Calculated properties

Within PBE, hexagonal Mn3Sn [P6_3/mmc, #194] (AFM, alternating (0001) planes) is found to have a mean atomic volume of 14.3 Å^3/atom.
Within PBE, cuprostibite (Cu2Sb) is found to have a mean atomic volume of 16.7 Å^3/atom. In the lab, it shows a volume of 16.28 Å³/atom (diffraction).
rhombohedral InGaSe2 [R3m, #160] was studied in PBE+D3, where its mean atomic volume equals 27.3 Å^3/atom.
Within PET-OMat-S (machine-learned potential), A15 Nb3Al (+0.5% equibiaxial strain in (110)) is found to have a mean atomic volume of 17.8 Å^3/atom.
Within PBE, orthorhombic MnFePtNi [Pmmm, #47] (+1% equibiaxial strain in (001)) is found to have a mean atomic volume of 13.2 Å^3/atom.
Within PBE, RbCaInP2 [P-4m2] (-2.4% biaxial strain in the (001) plane) is found to have a mean atomic volume of 34.1 Å^3/atom.
GeSiO4 [Cmmm] (-1.5% biaxial strain in the (001) plane) was studied in LDA, where its mean atomic volume equals 8.2 Å^3/atom.
hexagonal NaSnN [P6_3mc, #186] was studied in LDA, where its mean atomic volume equals 16.9 Å^3/atom. Experiment gives it a volume of 17.44 Å³/atom (220 K, diffraction).
Within LAK, cubic SrSnO3 [Pm-3m, #221] is found to have a mean atomic volume of 13.6 Å^3/atom. In experiments on SrSnO3 (Pnma), the volume is 13.13 Å³/atom (diffraction).
tetragonal CoFePt3Ni3 [P-4m2, #115] was studied in PBE, where its mean atomic volume equals 13.0 Å^3/atom.
rhombohedral Cs6OCl4 [R-3c, #167] was studied in PBE, where its mean atomic volume equals 41.0 Å^3/atom. Experimentally, it has a volume of 38.18 Å³/atom (diffraction).
Within PBEsol, tetragonal BaSrZr2O6 [I4/mmm, #139] is found to have a mean atomic volume of 14.4 Å^3/atom.
Within PBEsol, M'-DyTaO4 (remark: not the ground state) is found to have a mean atomic volume of 12.2 Å^3/atom. Experimentally, DyTaO4 (P2/c) has a volume of 12.36 Å³/atom (diffraction).
Within MACE-MPA-0 (machine-learned potential), monoclinic Ta3NbTi2C6 [C2, #5] (at 5 GPa) is found to have a mean atomic volume of 10.7 Å^3/atom.
Within PBE+U, monoclinic Cr3As2O8 [P2_1/c, #14] is found to have a mean atomic volume of 13.7 Å^3/atom.
Within rev-vdW-DF2, Ge2SbGaS5 [P3m1] is found to have a mean atomic volume of 20.7 Å^3/atom.
rhombohedral Mg3ZnO4 [R-3m, #166] was studied in PBEsol, where its mean atomic volume equals 9.5 Å^3/atom.
tetragonal TlS [I4/mcm, #140] (at 4 GPa) was studied in PBEsol, where its mean atomic volume equals 22.9 Å^3/atom. Experimentally, TlS (I4/mcm) at ambient pressure has a volume of 25.76 Å³/atom (diffraction).
Within PBE, hexagonal MnPdGe [P-62m, #189] (ferromagnetic) is found to have a mean atomic volume of 15.2 Å^3/atom. In the lab, MnPdGe (P-62m) shows a volume of 15.17 Å³/atom (diffraction).
Within PBE, hcp Hf [P63/mmc] is found to have a mean atomic volume of 22.6 Å^3/atom. In the lab, it shows a volume of 22.35 Å³/atom (diffraction).
rhombohedral GaSbTe3 [R3m, #160] was studied in PBE+D3(BJ), where its mean atomic volume equals 28.6 Å^3/atom.
Within PBEsol, cubic ZrOSe [F-43m, #216] is found to have a mean atomic volume of 17.4 Å^3/atom.
ScGaGeO [R-3m] was studied in r2SCAN, where its mean atomic volume equals 16.5 Å^3/atom.
monoclinic K2Ag2SiGeO6 [C2, #5] was studied in MACE-MPA-0+D3(BJ) (machine-learned potential), where its mean atomic volume equals 15.0 Å^3/atom.
LiNbNCl [P-6m2] was studied in r2SCAN+D3(BJ), where its mean atomic volume equals 13.0 Å^3/atom.
Within r2SCAN+rVV10, orthorhombic GaB2N3 [Cmcm, #63] is found to have a mean atomic volume of 9.8 Å^3/atom.
Within SevenNet-l3i5 (machine-learned potential), GdN [Fm-3m] is found to have a mean atomic volume of 15.5 Å^3/atom. Measurements on GdN (Fm-3m) find a volume of 15.62 Å³/atom (diffraction).
orthorhombic SnSi2 [Imma, #74] was studied in GFN1-xTB (tight binding), where its mean atomic volume equals 25.1 Å^3/atom.
Within PET-OMat-S (machine-learned potential), hexagonal MoSiC2 [P6_3mc, #186] (+2% equibiaxial strain in (10-10)) is found to have a mean atomic volume of 11.9 Å^3/atom.
Fe2Co3Ni3 [Pmmm] (+1.5% biaxial strain in the (001) plane) was studied in PBEsol, where its mean atomic volume equals 10.7 Å^3/atom.
Within PBE, trigonal AgCu2Sb [P3m1, #156] ([11-20] axis strained uniaxially by -1.5%) is found to have a mean atomic volume of 17.7 Å^3/atom.
Within r2SCAN, WNb2 [P-3m1] is found to have a mean atomic volume of 17.1 Å^3/atom.